First-principles data

Crystal, Space group, measured, Theory, Volume [Å³ per atom]
cubic sodium lithium nickel fluoride NaLi3Ni4F12, "Im-3, #204", -, r2SCAN+U, 10.5
rhombohedral Ca-Ni-Pt compound Ca3Ni8Pt, "R-3m, #166", -, r²SCAN, 14.6
tetragonal Sr-La-Bi compound SrLa2Bi9, "P4/mmm, #123", -, r2SCAN+rVV10, 31.1
monoclinic AgSbSe2F6, "C2/c, #15", "volume = 18.30 Å³/atom (173 K, diffraction)", r²SCAN, 18.2
tetragonal Pd-Pt-Cu compound PdPtCu6, "P4/mmm, #123", -, r²SCAN, 12.4
Nb2Mn3Fe, P63/mmc, -, r²SCAN, 13.9
orthorhombic cesium silver copper chloride CsAgCu2Cl4, "I222, #23", -, r2SCAN+rVV10, 27.4
trigonal cesium thallium tungsten sulfide Cs3TlW2S8, "P-3m1, #164", -, r2SCAN+rVV10, 33.0
Mg4NiCu3, P4/mmm, -, r²SCAN, 14.8
PtAuZn4, C2/m, -, r²SCAN, 14.6
tetragonal La-Zr-Sn compound LaZrSn, "P4/nmm, #129", -, r²SCAN, 29.4
monoclinic gold zinc germanide Au6ZnGe2, "C2/m, #12", -, r²SCAN, 18.1
monoclinic La2Co2Ge2N, "C2/m, #12", -, r²SCAN, 18.2
tetragonal Ti-V-Fe compound Ti3VFe2, "P4/mmm, #123", -, r²SCAN, 13.7
rhombohedral potassium lanthanum uranium telluride K4La3UTe8, "R-3m, #166", -, r2SCAN+rVV10, 38.1
BaHAsO4·H2O, Pbca, volume = 12.45 Å³/atom (diffraction), r²SCAN, 12.5
orthorhombic Zr-Au-Ga compound Zr2AuGa3, "Fmmm, #69", -, r²SCAN, 17.9
orthorhombic Ce2(CN2)NBr, "Cmmm, #65", -, r²SCAN, 18.1
monoclinic potassium palladium phosphide KPd2P2, "C2/m, #12", -, r²SCAN, 22.5
CaY3Pt4, Pm, -, r²SCAN, 22.2
orthorhombic strontium yttrium manganese oxide Sr3YMn2O8, "Amm2, #38", -, r2SCAN+U, 12.8
CaTi2S4, C2/m, -, r²SCAN, 20.5
monoclinic Ca-In-Bi compound CaIn3Bi4, "C2/m, #12", -, r2SCAN+rVV10, 29.2
CaMn2Al10, Cmcm, -, r²SCAN, 16.4
monoclinic yttrium bismuth sulfide Y3BiS6, "P2_1/m, #11", -, r²SCAN, 24.0
monoclinic cesium iron chloride CsFe2Cl8, "C2/m, #12", -, r2SCAN+U+rVV10, 30.5
orthorhombic Y-Pt-Zn compound Y2PtZn5, "Cmcm, #63", -, r²SCAN, 18.4
cubic Y-Rh-Ga compound YRh2Ga, "Fm-3m, #225", -, r²SCAN, 16.5
Rb3PaPu2Te6, C2/m, -, r2SCAN+rVV10, 38.7
tetragonal Ag2MgSbSe4, "I-4, #82", -, r2SCAN+rVV10, 27.7
monoclinic C5H9Cl2O3V, "C2/c, #15", -, r2SCAN+rVV10, 10.3
hexagonal Ti6SiTe2, "P-62m, #189", -, r²SCAN, 17.8